Simulation summary

formula & space group & method & theoretical band-gap energy [eV] & experimental value \\
\hline
LuN$_{2}$Ta & No. 187 & r2SCAN meta-GGA & 0.00 & - \\
Li2CuNbS4 & P-42m & HSE06 hybrid DFT & 3.06 & - \\
Hg2NbCl7 & Cm & HSE06 hybrid DFT & 2.01 & - \\
rock-salt strontium telluride & - & HSE06 hybrid DFT & 2.49 & smallest direct gap 3.6 eV (optical spectroscopy) \\
Ca$_{4}$N$_{4}$Ti & No. 2 & HSE06 hybrid DFT & 2.48 & - \\
La2(N2)(CN2) & R-3m & r²SCAN+rVV10 & 1.07 & - \\
rubidium trimolybdate & No. 62 & HSE06 hybrid DFT & 4.32 & - \\
BiKO$_{2}$ & No. 166 & G0W0 with spin-orbit coupling & 1.74 & - \\